| crystal | symmetry | method | V/N [Å³ per atom] | observed |
|---|---|---|---|---|
| NiCrP | P-62m | GGA-PBEsol | 11.3 | - |
| double perovskite cesium sodium yttrium chloride | - | GGA-PBE | 32.3 | volume 30.97 Å³/atom (diffraction) |